Computed values

1. Al4SbAs3 (P-43m), +0.75% biaxial strain in the (001) plane: GFN1-xTB (tight binding) energy relative to the unstrained cell 0.552 meV/atom, mean in-plane stress, positive in tension 0.511 GPa
2. Ni₃Hf₂Si₄ (Cmce, no. 64): DFT (PBEsol) volume 13 Å³ per atom
3. CuCsO₂ (Cmcm, no. 63), -1.5% biaxial strain in the (001) plane: PET-MAD-S 1.6 (machine-learned potential) energy relative to the unstrained cell 2.460 meV/atom, mean in-plane stress, positive in tension -1.230 GPa
4. hexagonal Na₃Sb (P6₃/mmc, no. 194): HSE03 calculated band gap 0.9 eV [lab value: band gap 1.1 eV (hexagonal, n-type photocathode)]
5. orthorhombic Bi₂S₃, +2.4% biaxial strain in the (001) plane, other dimensions held: HSE06 hybrid DFT calculated smallest direct gap 2.032 eV [lab value: Bi2S3 (Pnma): smallest direct gap 1.7 eV (electrodeposited film)]
6. ordered Cd₀.₂₅Zn₀.₇₅S₀.₅Te₀.₅ (Cmm2, no. 35), +2% biaxial strain in the (010) plane: Stillinger-Weber (force field) energy relative to the unstrained cell 7.805 meV/atom, mean in-plane stress, positive in tension 2.427 GPa
7. Ga₄N₃Sb (P3m1, no. 156), at 0.5 GPa: DFT-LDA volume 15 Å³ per atom
8. BiTlRb₂Cl₆ (Fm-3m, no. 225): HSE06@PBE calculated smallest direct gap 2.375 eV
9. NiFe₂Ru (P4/mmm, no. 123), at 5 GPa: DFT-LDA net moment 1.2 μB per atom
10. NiMnInAl (P4/mmm, no. 123), +1% biaxial strain in the (001) plane: r2SCAN meta-GGA net moment 0.8 μB per atom
11. ZrWFe2Si2 (Pm): DFT (PBE) energy of formation -0.5 eV per atom
12. ZrAl₂BaO₆ (Imm2, no. 44): rigid-ion Morse (force field) volume 11 Å³ per atom
13. Sb₂Te₃ (Pnma, no. 62), +2% biaxial strain in the (100) plane: PBE+D3(BJ) longest distance from Te to its first shell of neighbours 3.342 Å, strain normal to the (100) plane -2.044 %
14. EuCo2As2 (I4/mmm): DFT (PBE) net moment 1.7 μB per atom [lab value: saturation moment per atom 1.408 μB (body-centered tetragonal ThCr2Si2 type, 2 K, high-field magnetization)]
15. In4SbP3 (P-43m): DFT (PBEsol) bulk modulus 59 GPa
16. ordered In₀.₇₅Ga₀.₂₅Te (Cmmm, no. 65): DFT (PBEsol) energy of formation -0.3 eV per atom
17. ordered Ba₀.₅Sr₀.₅ZrO₃ (Pmm2, no. 25), +0.75% biaxial strain in the (001) plane: LAK (remark: doubtful) hole mass (harmonic mean over directions) 1.338 m_e
18. MoSnPbO₆ (P312, no. 149): DFT (PBE) (remark: doubtful) mean electron mass 0.64 electron masses
19. ordered Ge₀.₇₅Si₀.₂₅ (P-3m1, no. 164): DFT-LDA lowest optical phonon at the zone centre (negative if imaginary) 50.25 cm⁻¹
20. Ni₂La₂I (P-6m2, no. 187): SCAN density of states within about 0.2 eV of the Fermi level 0.924 states/eV per atom
21. dhcp Al (P63/mmc): CHGNet 0.3.0 (machine-learned potential) volume 17 Å³ per atom [lab value: Al (Fm-3m): volume 16.60 Å³/atom (diffraction)]
22. MoSSe (P3m1, no. 156): rev-vdW-DF2 volume 19 Å³ per atom
23. HfZrTi2O8 (C222), -1% biaxial strain in the (100) plane: r2SCAN meta-GGA lattice constant a 5.571 Å, lattice constant b 10.01 Å, lattice constant c 5.451 Å, density 5.389 g/cm³, mean distance to the nearest neighbour 1.979 Å, shortest distance from Zr to its first shell of neighbours 2.032 Å
24. WNbO₄ (Cmmm, no. 65), -0.8% uniaxial strain along [100]: r2SCAN meta-GGA volume 11 Å³ per atom